{"formula": "ScGaMgO4", "sg": "R3m", "xc": "WC", "calculated band gap [eV]": 3.20}
{"formula": "molybdenum disulphide", "case": "ultrathin sheet", "xc": "r2SCAN meta-GGA", "calculated band gap [eV]": 1.69}
{"formula": "cesium rubidium tin fluoride CsRbSnF6", "sg": "P3m1, No. 156", "case": "on the lattice of CsRbTiF6", "xc": "PBE0", "calculated smallest direct gap [eV]": 8.585}
{"formula": "TiGeO4", "sg": "Cmmm, No. 65", "xc": "HSE06 hybrid DFT", "calculated band gap [eV]": 2.89}
{"formula": "InSbSe2Te", "sg": "R3m, No. 160", "xc": "PBE0", "remark": "doubtful: the step to a band edge, which was taken from another method's bands, may not hold here", "calculated smallest direct gap [eV]": 0.998}
{"formula": "eskolaite (chromium(III) oxide)", "case": "-0.5% biaxial strain in the (0001) plane", "xc": "PET-OMat-S (machine-learned potential)", "volume [Å³ per atom]": 10.2, "observed": "unstrained Cr2O3 (R-3c): volume = 9.64 Å³/atom (298 K, diffraction)"}
{"formula": "titanium tin sulfide TiSnS4", "sg": "P-3m1, No. 164", "case": "+1.6% biaxial strain in the (0001) plane, other dimensions held", "xc": "DFT-LDA", "remark": "without LO-TO splitting", "highest zone-center phonon frequency [cm⁻¹]": 363}
{"formula": "Nb2WMoS6Se2", "case": "ultrathin sheet, +1.5% biaxial strain in its plane", "xc": "DFT-LDA", "density of states within about 0.2 eV of the Fermi level [states/eV per atom]": 0.501}
{"formula": "rhombohedral Sb", "sg": "R-3m", "case": "+1.5% uniaxial strain along [11-20], other dimensions held", "xc": "GGA-PBE", "energy relative to the unstrained cell [meV/atom]": 1.919, "uniaxial stress, positive in tension [GPa]": 1.277}
{"formula": "ordered WGe0.5Si1.5", "sg": "Pm, No. 6", "xc": "SevenNet-l3i5 (machine-learned potential)", "formation energy [eV per atom]": -0.25}
{"formula": "CsPbBrCl2", "sg": "P4/mmm", "case": "+0.75% uniaxial strain along [001]", "xc": "GGA-PBEsol", "mean transverse strain [%]": -0.077}
{"formula": "intermetallic MoRu", "sg": "P-6m2, No. 187", "case": "at 5 GPa", "xc": "PET-OMat-S (machine-learned potential)", "lowest optical phonon at the zone centre (negative if imaginary) [cm⁻¹]": 130.6}